Calculated properties

Within MACE-MPA-0 (machine-learned potential), CuAl3 (P4/mmm) is found to have a volume of 15.1 Å³/atom. SbBN2 (C2/m) (+2.4% biaxial strain in the (100) plane) was studied in rVV10, where its volume equals 14.5 Å³/atom. Cd3Te3O10 (P21) was studied in MACE-MPA-0+D3(BJ) (machine-learned potential), where its volume equals 14.8 Å³/atom. As measured, unstrained RuAl (Pm-3m) has a volume of 13.39 Å³/atom (diffraction). B2 ruthenium monoaluminide (uniaxial [001] strain of -1.2%) was studied in DFT (PBE), where its volume equals 13.5 Å³/atom.